{"compound": "CsKSeS", "space_group": "P3m1", "method": "rMS-RPBEl", "formation energy from the elements [eV/atom]": -0.96}
{"compound": "Sb4SeTe5", "space_group": "C2/m", "method": "r2SCAN+D3(BJ)", "formation energy from the elements [eV/atom]": -0.16}
{"compound": "tetragonal BaRh2GeP", "space_group": "I4mm, tetragonal", "method": "r2SCAN+rVV10", "formation energy from the elements [eV/atom]": -0.99}
{"compound": "In3P2As", "space_group": "P3m1", "method": "DFT (PBEsol)", "formation energy from the elements [eV/atom]": -0.20}
{"compound": "SnHg2Zn2Te5", "space_group": "R3m", "method": "r2SCAN meta-GGA", "formation energy from the elements [eV/atom]": -0.27}
{"compound": "rhombohedral Bi3AsSe6", "space_group": "R3m, rhombohedral", "method": "r2SCAN+rVV10", "remark": "doubtful: it includes the strain energy of another functional's geometry", "formation energy from the elements [eV/atom]": -0.33}
{"compound": "orthorhombic Sr3Zn2O5", "space_group": "Immm, orthorhombic", "method": "MACE-MPA-0 (machine-learned potential)", "formation energy from the elements [eV/atom]": -2.25}
{"compound": "tetragonal MgSc2SiN4", "space_group": "I-42m, tetragonal", "method": "r2SCAN+D3(BJ)", "formation energy from the elements [eV/atom]": -1.57}
{"compound": "Sc3In3YN7", "space_group": "R3m", "method": "r2SCAN meta-GGA", "formation energy from the elements [eV/atom]": -1.16}
{"compound": "tetragonal Nb2Zn", "space_group": "P4/nmm, tetragonal", "method": "HSE06 hybrid DFT", "formation energy from the elements [eV/atom]": 0.09}
{"compound": "trigonal Na2Ta2SeS3", "space_group": "P3m1, trigonal", "method": "DFT (PBEsol)", "formation energy from the elements [eV/atom]": -1.19}
{"compound": "orthorhombic In5Sb3Se3", "space_group": "Pmm2, orthorhombic", "method": "GAM", "formation energy from the elements [eV/atom]": -0.20}
{"compound": "monoclinic ThSe2Cl2", "space_group": "C2/m, monoclinic", "method": "MACE-MPA-0+D3(BJ) (machine-learned potential)", "formation energy from the elements [eV/atom]": -1.77}
{"compound": "tetragonal BaRuIrAs2", "space_group": "I-4m2, tetragonal", "method": "r2SCAN+SOC", "formation energy from the elements [eV/atom]": -0.81}
{"compound": "orthorhombic Y2AuCu", "space_group": "Amm2, orthorhombic", "method": "DFT-LDA", "formation energy from the elements [eV/atom]": -0.58}
{"compound": "NaCl-type indium(II) selenide", "method": "r2SCAN+D4", "formation energy from the elements [eV/atom]": -0.56, "measured": "InSe (R3m): formation enthalpy -118 kJ/mol (powder, 298 K, standard enthalpy from Barin's thermochemical tables)"}
{"compound": "monoclinic NaC2O2", "space_group": "C2/m, monoclinic", "method": "DFT (PBEsol)", "formation energy from the elements [eV/atom]": -1.03}
{"compound": "tetragonal Ba2HFCl2", "space_group": "P-4m2, tetragonal", "method": "vdW-DF2", "formation energy from the elements [eV/atom]": -2.76}
{"compound": "monoclinic PtSiO3", "space_group": "C2/m, monoclinic", "method": "HSE06 hybrid DFT", "remark": "doubtful: it includes the strain energy of another functional's geometry", "formation energy from the elements [eV/atom]": -1.68}
{"compound": "cubic Zr6In2N", "space_group": "Fm-3m, cubic", "method": "PET-OMAD-S (machine-learned potential)", "formation energy from the elements [eV/atom]": -0.67}
{"compound": "trigonal Rh3PdGa2", "space_group": "P-3m1, trigonal", "method": "PET-OMat-S (machine-learned potential)", "formation energy from the elements [eV/atom]": -0.44}
{"compound": "trigonal TiCo2P2", "space_group": "P-3m1, trigonal", "method": "AM05", "formation energy from the elements [eV/atom]": -0.93}
{"compound": "hexagonal Y2InN", "space_group": "P63/mmc, hexagonal", "method": "DFT-LDA", "remark": "doubtful: it includes the strain energy of another functional's geometry", "formation energy from the elements [eV/atom]": -1.30}
{"compound": "hexagonal AgLaSn", "space_group": "P63/mmc, hexagonal", "method": "HSE06 hybrid DFT", "formation energy from the elements [eV/atom]": -0.74}
{"compound": "tetragonal CsMg4PAs2", "space_group": "P4/mmm, tetragonal", "method": "vdW-DF3-opt1", "formation energy from the elements [eV/atom]": -0.72}
{"compound": "Zn2CdTe3", "space_group": "Cmc21", "method": "HSE06 hybrid DFT", "formation energy from the elements [eV/atom]": -0.60}
{"compound": "tetragonal Ca2RuGaN", "space_group": "P4/mmm, tetragonal", "method": "r2SCAN+SOC", "formation energy from the elements [eV/atom]": -0.58}
{"compound": "orthorhombic Nb5Si", "space_group": "Cmmm, orthorhombic", "method": "RPA@r2SCAN", "formation energy from the elements [eV/atom]": -0.20}
{"compound": "tetragonal LaFeIrSi2", "space_group": "I-4m2, tetragonal", "method": "HSE06 hybrid DFT", "formation energy from the elements [eV/atom]": -0.71}
{"compound": "monoclinic In2AlGaS4", "space_group": "Cm, monoclinic", "method": "DFT (PBEsol)", "formation energy from the elements [eV/atom]": -0.66}
{"compound": "cubic Cu3Ti", "space_group": "Fm-3m, cubic", "method": "HSE06 hybrid DFT", "formation energy from the elements [eV/atom]": 0.01}
{"compound": "tetragonal BaSr2MgAg2", "space_group": "I4mm, tetragonal", "method": "r2SCAN meta-GGA", "formation energy from the elements [eV/atom]": -0.16}